Benchmark for K3VO8 (I-42m)

Lattice constant a. Calculations give 6.703 Å with r2SCAN. Experiment gives 6.694 Å (powder X-ray diffraction).

Highest zone-center phonon (calculated without LO-TO splitting). Calculations give 966 cm⁻¹ with r²SCAN+rVV10 and 965 cm⁻¹ with r2SCAN. In the lab it is 888 cm⁻¹ (powder, room-temperature Raman).

Lattice constant c. Calculations give 7.592 Å with r2SCAN. In the lab it is 7.73 Å (powder X-ray diffraction).